formula  symmetry  system  method  remark  result  experiment
orthorhombic MnP  Pnma  -  LDA  -  density of states within about 0.2 eV of the Fermi level 0.509 states/eV per atom; spin polarisation near the Fermi level -51.33 %; largest spin moment on one atom 1.630 μB  ordered moment 1.3 μB (for Mn)
Ti2TaNbSi4  Pmm2  -  r2SCAN+SOC  -  calculated band gap 0.00 eV  -
InSbSTe2  R3m, rhombohedral  2D sheet, 1 layer  LDA  doubtful  electron affinity 5.37 eV  -
Ga2AsN  P-4m2, tetragonal  -  PBE  -  energy of mixing from GaN and GaAs in the F-43m structure 318 meV/atom  -